Task: estimate the HSE12s+SOC result for an Ag_Cu center in CuBaN (space group P42/mmc, No. 131) (1-in-8 replacement).
Answer: calculated largest spacing between adjacent energy levels near the Fermi level 0.281 eV and calculated occupied-unoccupied gap 0.281 eV

Q: What does r²SCAN give for an In_Pd center (next to 8 Pd and 4 Sc) in Pd6ScLa (space group P4/mmm, No. 123) (1-in-24 replacement) (remark: doubtful)?
A: The substitution energy E_sub is -0.85 eV.

Q: What does PBEsol give for Ru5Nb (space group Cmmm, No. 65)?
A: The cell volume per atom is 14.0 Å³/atom.

Task: estimate the rVV10 result for I substituting for S (site 4 of 4) in TaPt3S4Se4 (space group P3m1) (1 in 12).
Answer: density of states N(E) averaged over approximately E_F ± 0.4 eV 0.263 states/eV per atom

Q: What does LDA give for the (111) surface plane of In2Pd (space group Fm-3m, No. 225) (11.0-Å-thick slab) (remark: doubtful)?
A: The density of states N(E) averaged over approximately E_F ± 0.2 eV is 0.604 states/eV per atom.

Q: What does LDA give for the (110) surface plane of TaCrC2 (space group P4/mmm, No. 123) (10.8-Å-thick slab)?
A: The work function Φ is 4.38 eV.

Q: What does rVV10 give for a sheet of Ge2PtSe2Te2 (space group C2/m, No. 12) (1L nanosheet)?
A: The electron band mass is 0.25 m_0.

Task: estimate the HSE06 result for a Zn_Ga center (next to 4 As) in Al4Ga2As5Sb (space group R3, No. 146) (1-in-8 replacement) (remark: doubtful: it includes the strain energy of another functional's geometry).
Answer: substitution energy E_sub 1.03 eV

Q: What does PBEsol give for Si substituting for As in Al2PAs (space group P-6m2) (1 in 9)?
A: The substitution energy E_sub is 1.25 eV.

Task: estimate the r²SCAN result for Zr3Mn2S8 (space group C2/m, No. 12).
Answer: E_form -1.56 eV/atom

Q: What does PET-OMat-S (machine-learned potential) give for the (110) surface plane of PbSr4S5 (space group I4/m, No. 87) (13.3-Å-thick slab)?
A: The specific surface energy is 0.59 J/m2.

Task: estimate the r²SCAN result for a Br_O center in rhombohedral potassium metaniobate (1-in-21 replacement).
Answer: unit cell dimension a 5.887 Å, c 7.088 Å, average bond length at the dopant site (2 nearest neighbors) 2.636 Å and relative change in volume per atom 5.040 %

Task: estimate the PBEsol+DMFT result for B2 NiAl (space group Pm-3m).
Answer: highest long-lived on-site d-electron moment in the paramagnetic (PM) phase 0.037 μB and highest instantaneous on-site magnetic moment of the d electrons 0.930 μB

Task: estimate the r²SCAN result for NiCo2Mn (space group P4/mmm, No. 123) (remark: doubtful: it relaxed to a cell whose proportions differ from the given one's by over 8%).
Answer: density of states N(E) averaged over approximately E_F ± 0.4 eV 0.863 states/eV per atom, spin polarization around the Fermi energy -57.14 % and largest single-site spin moment (m_max) 3.552 μB

Q: What does HISS+SOC give for the (110) surface of NaSrAs (space group F-43m) (10.1 Å film)?
A: The E_vac − E_CBM is 2.37 eV.

Task: estimate the BEEF-vdW result for Pd3Ni5B4 (space group Cm, No. 8) (remark: doubtful: the cell and its end members may not have kept one structure).
Answer: mixing enthalpy with respect to Pnnm Pd2B and Pnnm Ni2B 78.77 meV per atom

Task: estimate the sX-LDA result for the (110) surface of HfNH (space group F-43m) (10.4 Å film) (remark: doubtful: it includes the strain energy of another functional's geometry).
Answer: specific surface energy 1.71 J/m2

Task: estimate the LDA result for a S_Se[0] center (site 1 of 3) in Sn2TaS3Se3 (space group P3m1, No. 156) (36-site supercell, all Δμ = 0 relative to the elemental phases) (remark: doubtful: it includes the strain energy of another functional's geometry).
Answer: E_form -0.35 eV

Q: What does HSE06 give for the (11-20) surface plane of Ga3N2P (space group P3m1, No. 156) (5.1-Å-thick slab)?
A: The calculated minimum direct energy gap is 1.934 eV.

Q: What does HSE06+D3(BJ) give for a V_Se[0] center (site 1 of 5) in Sb2SnSe5 (space group P1, No. 1) (32-site supercell, all Δμ = 0 relative to the elemental phases) (remark: doubtful: it includes the strain energy of another functional's geometry)?
A: The E_form is 1.47 eV.

Task: estimate the PBEsol result for trihafnium tetranitride (Hf3N4) (space group R-3m, No. 166).
Answer: cell volume per atom 11.8 Å³/atom
Experimentally, Hf3N4 (I-43d) has a volume of 10.75 Å³/atom (diffraction).

Task: estimate the r2SCAN+SOC result for the (100) surface plane of CuRh2W (space group I4/mmm, No. 139) (5.8-Å-thick slab).
Answer: specific surface energy 2.87 J/m2

Q: What does optB88-vdW give for a neutral Sn vacancy (site 5 of 5) in Sn7ZnO8 (space group Amm2) (32-atom cell, from the pure elements) (remark: doubtful: it includes the strain energy of another functional's geometry)?
A: The E_form is 3.18 eV.

Task: estimate the HSE06 result for the (100) surface of FePtNi2 (space group I4/mmm) (5.5 Å film) (remark: doubtful: the cells may be in different spin or electronic states, so their differences needn't come from the stated change).
Answer: net magnetic moment μ 1.44 Bohr magnetons per atom